{"compound": "NbTe₄Br", "space_group": "C2/c", "method": "r²SCAN+D4", "closest approach in energy of the top valence band to the next lower band around the VBM [eV]": 0.25, "hole effective mass in the lightest direction [mₑ]": 0.45, "maximum eigenvalue of the hole effective-mass tensor [mₑ]": 1.18, "VB1–VB2 splitting at the VBM [eV]": 0.34, "in-plane m*e,max/m*e,min": 6.4, "lightest in-plane electron effective mass [mₑ]": 0.31}
{"compound": "HfPI", "space_group": "Pmmn", "method": "r²SCAN+D4", "closest approach in energy of the top valence band to the next lower band around the VBM [eV]": 0.16, "hole effective mass in the lightest direction [mₑ]": 0.11, "maximum eigenvalue of the hole effective-mass tensor [mₑ]": 0.87, "VB1–VB2 splitting at the VBM [eV]": 0.21, "electron effective mass averaged in the layer plane [mₑ]": 1.00}
{"compound": "NbS₂Cl₂", "space_group": "C2/m", "method": "r²SCAN+D4", "closest approach in energy of the top valence band to the next lower band around the VBM [eV]": 0.88, "hole effective mass in the lightest direction [mₑ]": 1.10, "maximum eigenvalue of the hole effective-mass tensor [mₑ]": 11.68, "VB1–VB2 splitting at the VBM [eV]": 1.14, "mean in-plane effective mass of holes mh* [mₑ]": 4.17}
{"compound": "tungstenite (tungsten disulfide)", "space_group": "P6₃/mmc", "method": "r²SCAN+D4", "closest approach in energy of the top valence band to the next lower band around the VBM [eV]": 0.62, "hole effective mass in the lightest direction [mₑ]": 0.65, "maximum eigenvalue of the hole effective-mass tensor [mₑ]": 0.75, "VB1–VB2 splitting at the VBM [eV]": 1.12, "electron effective mass averaged in the layer plane [mₑ]": 0.59, "observed": "WS2 (single layer, P63/mmc): hole mass = 0.4 m_e (monolayer, film, 110 K, ARPES)"}